First-principles data

compound, space group, system, experimental value, method, remark, highest Γ-point phonon frequency [cm^-1]
BN, P-6m2, -1% biaxial strain in the (0001) plane, "unstrained BN (hexagonal, AA' stacking, P63/mmc): highest zone-centre phonon 1366 cm⁻¹ (Raman spectroscopy)", r2SCAN+rVV10, without LO-TO splitting, 1423
Heusler MnRh₂Ge, -, -, -, r2SCAN, without LO-TO splitting, 248
ordered In₀.₇₅Ga₀.₂₅Se₀.₅S₀.₅, P3m1, -, -, PBE+D3(BJ), without LO-TO splitting, 290
ordered PbZr₀.₅Ti₀.₅O₃, P4/mmm, -, -, SevenNet-l3i5 (machine-learned potential), without LO-TO splitting, 764
NaAg₂Br₂I, P3m1, -, -, PBEsol, without LO-TO splitting, 168
ordered AlP₀.₅As₀.₅, R3m, -, -, LDA, without LO-TO splitting, 424
Ge₃N₄, P31c, -, "Ge3N4 (Fd-3m): highest zone-centre phonon 854 cm⁻¹ (polycrystal, Raman)", r2SCAN, without LO-TO splitting, 900
gadolinium gallium oxide (GdGa₃O₆), Cm, -, -, MACE-MPA-0+D3(BJ) (machine-learned potential), without LO-TO splitting, 686
NbSeTe, -, atomically thin sheet, -, PBEsol, without LO-TO splitting, 275
iridium cobalt silicide (IrCo₃Si₄), R3, biaxially strained by -3% in the (0001) plane, -, MACE-MPA-0 (machine-learned potential), without LO-TO splitting, 440
aluminum indium oxide (AlInO₃), R3c, -3% strain applied along the [112̄0] axis, -, LDA, without LO-TO splitting, 712
titanium sulfide (TiS₂), P3̄m1, biaxially strained by +3% in the (0001) plane, -, PBE+D3(BJ), without LO-TO splitting, 354
K2WO4, C2/m, +1.6% biaxial strain in the (001) plane, "unstrained K2WO4 (C2/m): highest zone-centre phonon 927 cm⁻¹ (powder, Raman spectroscopy)", PET-OMAD-S (machine-learned potential), without LO-TO splitting, 912
cobalt vanadium selenide (CoVSe₄), Cmmm, -, -, PW91, without LO-TO splitting, 271
anduoite (RuAs₂), -, -, -, PBE, without LO-TO splitting, 292
zirconium selenide (ZrSe₂), P3̄m1, -, -, vdW-DF2, without LO-TO splitting, 217